Computed values

We ran r2SCAN on Sc4Hf8Ta4C15 (space group P2/m) and found that its net magnetization is 0.0 μB per atom.
We ran r2SCAN+rVV10 on MgCdTe2 (space group Pna21) and found that its net magnetization is 0.0 μB per atom.
When CuAlTe₂ (space group Pmc2₁, orthorhombic) is calculated with HSE06, the calculated bandgap energy is 1.7 eV. Experimentally, CuAlTe2 (I-42d) has a band gap of 2.18 eV (single crystal, 80 K, absorption edge from transmission and reflection).
We ran r2SCAN on a Pt₃Si(001) slab (space group P4/nmm, tetragonal) (remark: on the second side of (001), with the saddle 0.21 eV below the gas) and found that its energy barrier for dissociating gaseous H₂O on the surface (r²SCAN) is 0.00 eV.
We ran r2SCAN+U+rVV10 on Cu₂Si₂O₅ (space group Ccc2, orthorhombic) and found that its volume is 15 A^3/atom.
When BeCo₂O₄ (space group Pnma, orthorhombic) is calculated with r2SCAN+U, the shear elastic modulus is 155 GPa and the Young's modulus E is 386 GPa.
We ran r2SCAN on the (001) surface of HfZr2Si (space group P42/n) and found that its γ_surf is 1.9 J/m^2.
We ran r2SCAN on a Zr₂TiN(011) slab (space group Immm, orthorhombic) and found that its E_vac − E_F is 3.6 eV.
We ran HSE06 on Sr₄Y₆Si₆O₂₅ (space group P6̄, hexagonal) and found that its calculated bandgap energy is 5.1 eV.
We ran r2SCAN on Ti3Pt2C2 (space group P63mc) and found that its net magnetization is 0.0 μB per atom.
We ran r2SCAN on W4ReSi10 (space group I4/mmm) and found that its shear elastic modulus is 191 GPa and its Young's modulus E is 450 GPa.
We ran r2SCAN on CsSr₂Ni₂Ir₄Ge₂Si₂As₂ (space group I4/mmm, tetragonal) and found that its net magnetization is 0.0 μB per atom.
We ran r2SCAN, against HSE06's band edges on Sb on Te's site in Be5Te4Se (space group I-4) and found that its donor transition level below the conduction band minimum is 2.42 eV, its acceptor ionization energy ΔE_A from the valence band edge is 0.45 eV, its distance of the deepest charge transition level from the closer band edge is 0.45 eV, its defect emission peak energy is 2.18 eV and its classical energy barrier to non-radiative capture at the defect is 7.31 eV.
We ran r2SCAN on MgZn₅Ti₁₂O₃₀ (space group P1, triclinic) and found that its volume is 11 A^3/atom.
When Ba₃Si₄S (space group I4/mcm, tetragonal) is calculated with HSE06, the calculated bandgap energy is 1.2 eV.
We ran r2SCAN on Sc2ZrGa (space group Cmcm) and found that its ρ_calc is 4.98 g/cm³, its cohesive energy E_c is 4.48 eV/atom and its DOS at E_F is 0.623 per eV per atom.